- Mg14NiSn (space group P-6m2), neutral Mg vacancy (next to 10 Mg and 2 Ni), 32-atom cell: DFT (r2SCAN) electronic density of states near the Fermi level (within about 0.4 eV) 0.350 states/eV per atom
- SnSi4C3Ge2 (space group Imm2), sheet, 1 layer: r2SCAN+rVV10 cleaving energy 0.34 J/m^2
- Ra$_2$TeF$_2$ (space group I4/mmm), As$_{Te}$ center, 1/5 substitution: DFT (PBEsol) (remark: doubtful: the cell's symmetry or starting geometry may have kept it from a lower structure) substitution energy E$_{sub}$ 2.54 eV
- Be$_4$SbAsN$_6$ (space group Cm): DFT (r2SCAN) transverse wave speed c$_T$ in a polycrystalline solid 5.382 km/s, Debye temperature from elastic constants 845.1 K
- Pd$_2$NiTe$_2$ (space group Ibam): DFT (r2SCAN) cell length a 6.359 Å, b-axis lattice constant 11.44 Å, unit cell dimension c 5.131 Å, density 9.370 g/cm3, ⟨d$_{NN}$⟩ 2.573 Å, smallest interatomic separation 2.520 Å [expt.: a = 6.311, b = 11.247, c = 5.167 Å (powder X-ray diffraction, on the paper's own axes)]
- Pb$_2$SnSTe$_2$ (space group P3m1): hybrid DFT (HSE06) theoretical widest DOS gap near the Fermi level E$_F$ 0.817 eV, theoretical HOMO-LUMO energy gap ΔE$_{HL}$ 0.817 eV
- 1T-platinum ditelluride, Nb$_{Pt}$ center, with 16.7% niobium: DFT (r2SCAN) electronic density of states near the Fermi level (within about 0.4 eV) 0.334 states/eV per atom
- Ca$_2$Ti$_3$O$_8$ (space group C2/m), (110) surface plane, film 5.2 angstroms in thickness: DFT (PBEsol) ionization energy 6.63 eV
- Ti$_4$NiCu (space group P4/mmm): EAM (force field) (remark: doubtful: it relaxed to a cell whose proportions differ from the given one's by over 8%) G$_{Hill}$ 37.14 GPa, Young's modulus E in the Hill approximation 100.5 GPa, elastic tensor component C$_{11}$ 128.6 GPa, elastic tensor component C$_{12}$ 104.2 GPa, elastic tensor component C$_{13}$ 108.3 GPa, elastic tensor component C$_{33}$ 131.4 GPa
- ScGaO$_3$ (space group C2/c), (001) surface plane, film 5.3 angstroms in thickness: hybrid DFT (HSE06) theoretical direct gap E$_g$,dir 4.794 eV
- ZrCrGe (space group P$\bar{6}$2m), (10$\bar{1}$0) surface plane, film 11.7 angstroms in thickness: hybrid DFT (HSE06) theoretical band gap E$_g$ 0.00 eV
- MgCd3S3Se (space group P3m1), (11-20) surface, 6.2 Å film: DFT (PBEsol) CBM depth below vacuum 3.88 eV